DFT results

- InK<sub>2</sub>O<sub>4</sub>Y [P2/m]: r²SCAN volume 15.3 Å³/atom
- AlB3As4 [R3m], at 20 GPa: r²SCAN volume 13.8 Å³/atom
- BiSbSeTe<sub>2</sub> [P2/m]: rVV10 volume 33.2 Å³/atom
- IrSiTi [P-62m]: r2SCAN+rVV10 volume 14.3 Å³/atom
- AlRhRu [Cmcm]: r2SCAN+rVV10 volume 13.7 Å³/atom
- hexagonal GaInO<sub>3</sub> [P6<sub>3</sub>/mmc], -1.5% uniaxial strain along [11-20]: PET-OMat-S (machine-learned potential) volume 12.0 Å³/atom; vs lab value: unstrained GaInO3 (P63/mmc): volume = 11.42 Å³/atom (diffraction)
- Mn3PdPt2Ni6 [C2/m]: SevenNet-0 (machine-learned potential) volume 12.5 Å³/atom
- CaSbN [P21/m]: GAM volume 22.0 Å³/atom